First-principles data

Formula; Space group; Case; experiment; Method; Remark; Result
RuPd₂Co₃Si₃; #38; +2.25% shear strain between [001] and [100]; -; PBEsol; -; "⟨dNN⟩ 2.307 Å; minimum first-shell distance around Ru 2.381 Å; distance from ruthenium to the furthest atom in its first coordination sphere 3.049 Å"
delafossite silver indium oxide; -; -; volume 14.63 Å³/atom (diffraction); SevenNet-0 (machine-learned potential); -; average volume per atom 15 Å3/atom
zinc blende gallium phosphide; -; -; Knoop hardness 950 kgf/mm², or 9.32 GPa (zinc-blende), longitudinal speed of sound 6.32 km/s (298 K), transverse speed of sound 3.75 km/s, Debye temperature 460 K (zincblende, 0 K); PET-OMat-S (machine-learned potential); -; "hardness (Vickers, empirical estimate) 7.489 GPa; polycrystalline P-wave velocity 5.938 km/s; polycrystalline transverse sound velocity 3.518 km/s; elastic Debye temperature θD 421.4 K"
Pt₄Pd₂Si₃; #38; -; -; AM05; doubtful: it includes the strain energy of another functional's geometry; enthalpy of formation -0.7 eV per atom
MgV₂F₁₀; #12; -; -; r2SCAN; -; net spin moment 0.0 μB/atom
PtPdSi₂; #31; +1.6% biaxial strain in the (001) plane; -; r²SCAN+rVV10; -; density of electronic states g(E) within roughly 0.2 eV on either side of the Fermi level 0.213 states/eV per atom
ScRh3Co3P4; Pm; -2.4% uniaxial strain along [010]; -; PET-OMat-S (machine-learned potential); -; average volume per atom 13 Å3/atom
Mn₆AlGaC₂; #225; +1.6% uniaxial strain along [111], other dimensions held; -; PBE; doubtful; density of electronic states g(E) within roughly 0.2 eV on either side of the Fermi level 0.757 states/eV per atom
Sn₄GeSi₇; #8; -1% uniaxial strain along [010]; -; LDA; -; average volume per atom 24 Å3/atom
SnSi₃Ge₄; #215; +2% biaxial strain in the (001) plane; -; r2SCAN; without LO-TO splitting; highest phonon wavenumber at q = 0 (without LO–TO splitting) 387 cm⁻¹
rock salt titanium nitride; -; -2% uniaxial strain along [001]; -; r²SCAN+D3(BJ)-ATM; -; lowest optical-branch frequency at the BZ center (negative for an imaginary mode) 520.7 cm⁻¹
LiMnSiO₄; #19; -; -; PBE+U; -; enthalpy of formation -2.6 eV per atom
ReBC; P63mc; -; -; PBEsol; doubtful: it includes the strain energy of another functional's geometry; enthalpy of formation 0.1 eV per atom
WMoSe₂Te₂; #156; -; -; HSE06; -; calculated min. direct gap 1.715 eV
Al2GaNP2; P3m1; -; -; PET-OMAD-S+D3(BJ) (machine-learned potential); -; lowest optical-branch frequency at the BZ center (negative for an imaginary mode) 78.00 cm⁻¹
Ga₄InN₅; #166; +0.5% biaxial strain in the (0001) plane; Ga4InN5 (alloy, P63mc): band gap 2.58 eV (film, 51 nm, band-edge photoluminescence peak); HSEsol; -; calculated band gap Eg 1.6 eV
Hf₂TiGeSi₄; #6; +2.4% uniaxial strain along [010]; -; PBE; -; "unit-cell parameter a 5.274 Å; b 3.681 Å; unit-cell edge length c 7.017 Å; mass density 7.190 g cm⁻³; ⟨dNN⟩ 2.522 Å; minimum first-shell distance around Hf 2.703 Å"
YScN₂; #123; +1.6% uniaxial strain along [110]; -; optB86b-vdW; -; average volume per atom 13 Å3/atom
Hf₂ZrSe₆; -; sheet, -3% biaxial strain in its plane; -; PBEsol; -; "⟨dNN⟩ 2.641 Å; thickness excluding van der Waals radii 3.263 Å; minimum first-shell distance around Se 2.639 Å; distance from selenium to the furthest atom in its first coordination sphere 2.659 Å"
Hf₂ZrNbS₈; #115; -; -; MACE-MPA-0 (machine-learned potential); -; lowest optical-branch frequency at the BZ center (negative for an imaginary mode) -26.68 cm⁻¹
shandite (Ni₃Pb₂S₂); -; +1.5% biaxial strain in the (0001) plane; "unstrained Ni3Pb2S2 (shandite (β), R-3m): density 8.867 g/cm³ (298 K, X-ray density); unstrained Ni3Pb2S2 (shandite, R-3m): a = 5.576, c = 13.658 Å"; r2SCAN; -; "unit-cell parameter a 5.711 Å; unit-cell edge length c 13.46 Å; mass density 8.581 g cm⁻³; ⟨dNN⟩ 2.353 Å; minimum first-shell distance around S 2.166 Å; distance from sulfur to the furthest atom in its first coordination sphere 2.166 Å"
Pb₄S₃Se; #47; -1.2% biaxial strain in the (001) plane; -; PET-OMat-S (machine-learned potential); -; average volume per atom 27 Å3/atom
Co₄HfTaSi₄; #65; -; -; PBEsol; doubtful: it includes the strain energy of another functional's geometry; enthalpy of formation -0.7 eV per atom
TiBi₂FeO₆; #12; -; -; SCAN; -; "density of electronic states g(E) within roughly 0.2 eV on either side of the Fermi level 0.346 states/eV per atom; DOS spin polarization near EF -47.91 %"
Mn₂SiMoO₇; #8; -; -; PBEsol; -; average volume per atom 12 Å3/atom
Li₂IrIn; #216; at 5 GPa; -; r2SCAN; -; calculated band gap Eg 0.0 eV
AgHgH₃; #221; -; -; r2SCAN; -; average volume per atom 12 Å3/atom
BaSrNbTiO₆; #99; +2.4% biaxial strain in the (001) plane; -; PBEsol; -; average volume per atom 13 Å3/atom
Sr₂ZrSnO₆; #87; -; -; PBE; -; "mass density 5.734 g cm⁻³; ⟨dNN⟩ 2.192 Å; unit-cell parameter a 5.784 Å; unit-cell edge length c 8.330 Å; mean Zr-site bond distance (CN = 6) 2.095 Å"
Ni₅SiAs₃; #15; -; -; PBE; -; net spin moment 0.0 μB/atom
β-Ge3N4; P63/m; +3.6% uniaxial strain along [1-100]; -; PBEsol; -; uniaxial stress (+ tensile, − compressive) 7.859 GPa
Mn12Ni9Tl2P6; Fm-3m; -; -; PBE; -; unit-cell parameter a 11.12 Å